Ba$_{2}$YZrO$_{6}$ [C2/m], +1.2% biaxial strain in the (001) plane | HSE06 | theoretical band gap E$_{g}$ 0.0 eV
Zr$_{2}$BiSb [R3m], -0.75% uniaxial strain along [0001] | HISS | theoretical band gap E$_{g}$ 0.0 eV
Ta$_{2}$HfW$_{3}$ [Cmmm], on the lattice of Ta2NbW3 | r2SCAN+D3(BJ)-ATM | theoretical band gap E$_{g}$ 0.0 eV
Y$_{4}$BiP$_{2}$Se [P2/m] | PBEsol | theoretical band gap E$_{g}$ 0.0 eV
MgZn$_{2}$S$_{3}$ [I-4m2], at 3 GPa | HSE06 | theoretical band gap E$_{g}$ 3.9 eV
InAlSb$_{2}$ [P-4m2], -1.6% biaxial strain in the (001) plane | LDA | theoretical band gap E$_{g}$ 0.4 eV
MgCd$_{2}$S$_{2}$Se [Imm2], at 1 GPa | MN12-SX | theoretical band gap E$_{g}$ 2.4 eV
Mn$_{2}$FeNi [Pmm2], at 2 GPa | HSE06 | theoretical band gap E$_{g}$ 0.0 eV
Tl$_{2}$HgSiSe$_{4}$ [I-42m] | HSE06 | theoretical band gap E$_{g}$ 1.4 eV
B1 TiC, -0.75% uniaxial strain along [001] | AM05 | theoretical band gap E$_{g}$ 0.0 eV
LaPd$_{2}$Sn$_{2}$ [C2/m] | GAM (remark: doubtful: it relaxed to a cell whose proportions differ from the given one's by over 8%) | theoretical band gap E$_{g}$ 0.0 eV
ScRh$_{2}$NiB [P4/mmm] | WC | theoretical band gap E$_{g}$ 0.0 eV
SbBiTeSe2 [Cm] | PBEsol | theoretical band gap E$_{g}$ 0.5 eV; vs experiment: SbBiTeSe2 (alloy, R-3m): band gap 0.16 eV (300 K, onset of infrared transmittance)
BSe [R-3m] | GW (G₀W₀@r2SCAN) (remark: doubtful: the cell may not be fully relaxed) | theoretical band gap E$_{g}$ 2.8 eV
RbSbTe2 [R-3m] | PBEsol+SOC | theoretical band gap E$_{g}$ 0.5 eV
Sc$_{3}$As$_{2}$Bi [P-3m1] | HISS | theoretical band gap E$_{g}$ 0.0 eV